Calculated properties

compound, symmetry, case, method, result, lab value
CoNiSi4, I41/amd, +1.6% uniaxial strain along [110], DFT-PBE, cell length a 5.433 Å; unit-cell parameter c 10.63 Å; density 4.868 g cm⁻³; mean nearest-neighbour (NN) spacing 2.321 Å; shortest Si–neighbor distance in the first coordination shell 2.317 Å; longest Si bond length in the first coordination shell 2.356 Å, -
MoAsBr, R3m, at 2 GPa, PBE+D3(BJ), cell length a 3.237 Å; unit-cell parameter c 18.94 Å; density 7.267 g cm⁻³; mean nearest-neighbour (NN) spacing 2.555 Å; shortest Br–neighbor distance in the first coordination shell 2.581 Å; longest Br bond length in the first coordination shell 2.581 Å, -
NaMgAs, P4/nmm, -2.4% biaxial strain in the (001) plane, DFT-PBE, cell length a 4.313 Å; unit-cell parameter c 7.276 Å; density 2.999 g cm⁻³; mean nearest-neighbour (NN) spacing 2.796 Å; shortest Mg–neighbor distance in the first coordination shell 2.687 Å; longest Mg bond length in the first coordination shell 2.687 Å, "unstrained NaMgAs (P4/nmm): a = 4.422, c = 7.138 Å (diffraction)"
Cu3Au-type PtNi3, -, at 6 GPa, DFT-PBE, cell length a 3.621 Å; density 12.98 g cm⁻³; mean nearest-neighbour (NN) spacing 2.561 Å; shortest Pt–neighbor distance in the first coordination shell 2.561 Å; longest Pt bond length in the first coordination shell 2.561 Å; relative volume change -2.690 %, "PtNi3 (cP4, Pm-3m) at ambient pressure: a = 3.67 Å"